At the isotropic Eliashberg theory in PBEsol level, ScNbGaC (P-6m2) shows an isotropic Eliashberg Tc of 0.0 K.
According to isotropic Eliashberg theory in r2SCAN, B2 LaIn has an isotropic Eliashberg Tc of 0.0 K.
In the lab, NbSi2 (P6222) shows a superconducting temperature of 0.13 K. According to isotropic Eliashberg theory in PBEsol, C40 niobium disilicide has an isotropic Eliashberg Tc of 0.2 K.